Computed values

Task: estimate the r²SCAN result for Sc11TiO16 (space group I4/mmm, no. 139) (remark: the magnetic order is undecided).
Answer: magnetic moment 0.01 μB per atom

Task: estimate the r²SCAN result for ZrNb8 (10-10) (space group R-3, no. 148).
Answer: surface energy 2.10 J/m²

Q: What does r2SCAN+rVV10 give for (NOF2)(BF4) (space group P1, no. 1)?
A: The shear modulus is 8 GPa and the Young's modulus is 21 GPa.

Task: estimate the r2SCAN+U result for Cu3ScGa2O6 (space group P63/mcm, no. 193).
Answer: scattering efficiency of the strongest Raman line above 50 cm⁻¹ 52.6 10⁻⁹ per cm and steradian, scattering efficiency of all the Raman lines above 50 cm⁻¹, longitudinal ones aside 202.2 10⁻⁹ per cm and steradian, share of the strongest Raman line in the spectrum's area 26 % and highest vibration at Γ, without the longitudinal shift 754 cm⁻¹

Q: What does r2SCAN+U+rVV10 give for TiCl2 (space group Cmcm, no. 63)?
A: The density is 3.03 g/cm³ and the energy above competing phases is 114 meV/atom.
Experiment gives TiCl2 (CdI2 type, P-3m1) a density of 3.06 g/cm³ (X-ray diffraction).

Q: What does r2SCAN+rVV10 give for Ba4Al4SnSi3 (space group P-6m2, no. 187)?
A: The density is 4.14 g/cm³, the energy above competing phases is 18 meV/atom, the cohesive energy is 3.98 eV/atom and the states at Fermi level is 0.45 per eV per atom.

Q: What does Boltzmann equation in r2SCAN+rVV10 give for TlSbTe2 (space group P21/c, no. 14) (temperature: 300)?
A: The mean lattice thermal conductivity in r2SCAN with dispersion forces at 300 K is 0.42 W/(m K), the lattice thermal conductivity in its worst direction at 300 K by the Boltzmann equation in r2SCAN is 0.27 W/(m K), the ratio of the best direction's lattice thermal conductivity to the worst's at 300 K by the Boltzmann equation in r2SCAN is 2.10, the mean width of the phonons, as a share of their frequency, at 300 K by the Boltzmann equation in r2SCAN is 6.23 % and the share of the lattice thermal conductivity that is tunnelling between modes at 300 K by the Boltzmann equation in r2SCAN is 32.45 %.
Experiment gives TlSbTe2 (α-NaFeO2 type, R-3m) a thermal conductivity of 0.6 W/(m K) (lattice part).

Q: What does r2SCAN+D4 give for AlVTe2O8 (space group P21/c, no. 14)?
A: The theoretical band gap is 2.98 eV.
When AlVTe2O8 (P21/c) is measured, the band gap is 2.9 eV (UV-vis diffuse reflectance).

Task: estimate the r2SCAN+DMFT at 600 K result for 4H-BaRuO3 (space group P63/mmc, no. 194) (double counting: following, bands: r2scan, kelvin: 600).
Answer: resistivity's change with a tenth of the assumed scattering rate 41 % and paramagnet's electronic thermal conductivity at 600 K by DMFT 4.1 W/(m K)

Task: estimate the HSE result for Mg6Ni3Mn2O12 (space group C2) (temperature: 300) (remark: without scattering by spins).
Answer: lattice thermal conductivity in its best direction at 300 K by the Boltzmann equation in HSE06 10.13 W/(m K), mean lattice thermal conductivity with one isotope of each element at 300 K by the Boltzmann equation in HSE06 9.66 W/(m K), lattice thermal conductivity along a at 300 K by the Boltzmann equation in HSE06 9.17 W/(m K), lattice thermal conductivity along b at 300 K by the Boltzmann equation in HSE06 10.13 W/(m K) and lattice thermal conductivity along c at 300 K by the Boltzmann equation in HSE06 9.38 W/(m K)

Task: estimate the r2SCANh result for MgWO4 (space group P-1, no. 2).
Answer: static dielectric constant 12.2
Measurements on MgWO4 (P2/c) find a static permittivity of 18 (298 K, component eps11, 5-500 kHz).

Q: What does r²SCAN give for Ba8Be24O31 (space group C2, no. 5)?
A: The shear modulus is 78 GPa and the Young's modulus is 197 GPa.

Task: estimate the r²SCAN result for CuPt-ordered InGaP2 (space group R3m).
Answer: lattice thermal conductivity along a at 300 K by the Boltzmann equation in r2SCAN 45.74 W/(m K), lattice thermal conductivity along b at 300 K by the Boltzmann equation in r2SCAN 45.74 W/(m K), lattice thermal conductivity along c at 300 K by the Boltzmann equation in r2SCAN 42.45 W/(m K), free path beyond which half of the heat is carried at 300 K by the Boltzmann equation in r2SCAN 332.1 nm, mean lattice thermal conductivity with one isotope of each element at 300 K by the Boltzmann equation in r2SCAN 45.84 W/(m K) and share of the heat-carrying phonons' scattering that is by four-phonon collisions at 300 K by the Boltzmann equation in r2SCAN 20.1 %

Q: What does r2SCAN+rVV10 give for Zn2BeSe3 (space group Imm2, no. 44) (temperature: 300)?
A: The lattice thermal conductivity in its best direction at 300 K by the Boltzmann equation in r2SCAN is 18.69 W/(m K), the mean lattice thermal conductivity with one isotope of each element at 300 K by the Boltzmann equation in r2SCAN is 18.44 W/(m K), the share of the heat-carrying phonons' scattering that is by four-phonon collisions at 300 K by the Boltzmann equation in r2SCAN is 11.3 %, the free path beyond which half of the heat is carried at 300 K by the Boltzmann equation in r2SCAN is 145.3 nm, the lattice thermal conductivity along a at 300 K by the Boltzmann equation in r2SCAN is 15.97 W/(m K) and the lattice thermal conductivity along b at 300 K by the Boltzmann equation in r2SCAN is 18.69 W/(m K).

Task: estimate the GGA-PBEsol result for Ni3As (space group I4/mmm, no. 139).
Answer: formation energy -0.21 eV per atom

Task: estimate the r2SCAN+U result for Pt13V8O42 (space group C2/m, no. 12) (temperature: 300, grain: 50).
Answer: share of the heat-carrying phonons' scattering that is by four-phonon collisions at 300 K by the Boltzmann equation in r2SCAN+U 4.1 % and free path beyond which half of the heat is carried at 300 K by the Boltzmann equation in r2SCAN+U 128.4 nm

Task: estimate the r²SCAN result for AuInGa (space group R-3m, no. 166).
Answer: formation energy -0.24 eV per atom

Q: What does r2SCAN+rVV10 give for the (112) surface of Zn2PI (space group I-42d)?
A: The surface energy is 0.61 J/m².

Q: What does Boltzmann equation in r2SCAN+U give for WBO4 (space group I41/amd, no. 141) (temperature: 300) (remark: without scattering by spins)?
A: The mean lattice thermal conductivity in r2SCAN+U at 300 K is 45.6 W/(m K), the lattice thermal conductivity in its worst direction at 300 K by the Boltzmann equation in r2SCAN+U is 39.42 W/(m K) and the ratio of the best direction's lattice thermal conductivity to the worst's at 300 K by the Boltzmann equation in r2SCAN+U is 1.47.

Q: What does PBEsol, with HSE06's band energies give for MgCd3Te4 (space group P-43m, no. 215)?
A: The acoustic phonons' share of the holes' resistance, to the nearest 5% is 10 %, the momentum relaxation time of holes is 27 fs, the hole mobility from full matrix elements, along the best axis is 76 cm²/(V s), the size of the Seebeck coefficient with 10¹⁸ holes per cm³, by that model is 470 μV/K, the holes' density-of-states mass on HSE06's bands is 0.95 mₑ and the weighted hole mobility, the mobility times the density-of-states mass to the power 3/2 is 70 cm²/(V s).

Task: estimate the rev-vdW-DF2 result for KMoOCl5 (space group C2/m, no. 12).
Answer: formation energy -1.44 eV per atom

Task: estimate the r2SCAN+rVV10 result for Hg2ZrTe2 (space group R3m).
Answer: magnetic moment 0.00 μB per atom

Task: estimate the HSE result for GaPON2 (space group Cc, no. 9).
Answer: magnetic moment 0.00 μB per atom

Q: What does r²SCAN give for the (010) surface of Y3NiRh2 (space group Cmcm) (no spin)?
A: The surface energy is 1.00 J/m².